Calculated properties

* SrAuSn in C2/m: r²SCAN cell volume per atom 27 Å³ per atom [measured: SrAuSn (Pnma): volume 25.91 Å³/atom (diffraction)]
* Ca2MnRh3Ge4 in P-4m2: r²SCAN elastic stiffness C11 134 GPa, elastic stiffness C12 85.1 GPa, elastic stiffness C13 98.8 GPa, elastic stiffness C33 151 GPa, elastic stiffness C44 42.6 GPa, elastic stiffness C66 32.8 GPa
* HfNiPd2 in P4/mmm: r²SCAN σ_abs/V for a small spherical nanoparticle in water at λ = 400–700 nm 7.4 μm²/μm³, σ_abs/V for a small spherical nanoparticle in water at λ = 700–1350 nm 1.3 μm²/μm³
* YAl3N4 in Cm: r²SCAN Y 4d orbital occupancy per atom 1.5, centre of gravity of the occupied Y 4d states with respect to the top of the valence band -2.31 eV, Al 3p orbital occupancy per atom 0.8, centre of gravity of the occupied Al 3p states with respect to the top of the valence band -3.03 eV, N 2p orbital occupancy per atom 4.4, centre of gravity of the occupied N 2p states with respect to the top of the valence band -2.24 eV
* MgAg7Zn2Sb2 in Cmmm: r²SCAN formation energy 0.0 eV/atom
* V3Mn2Al2 in R-3m: r²SCAN mean Bader charge on vanadium atoms 0.31 e, mean Bader charge on manganese atoms -0.82 e, mean Bader charge on aluminum atoms 0.36 e
* Cs4NpO5 in I4, 237Np Mössbauer spectrum: r²SCAN Np isomer shift relative to NpAl2 -55 mm/s
* PtTi4S8 in C2/m: r²SCAN Pt 5d orbital occupancy per atom 8.6, occupied Pt 5d band centre relative to EF -3.89 eV, Ti 3d orbital occupancy per atom 2.7, occupied Ti 3d band centre relative to EF -3.40 eV, S 3p orbital occupancy per atom 4.6, occupied S 3p band centre relative to EF -3.94 eV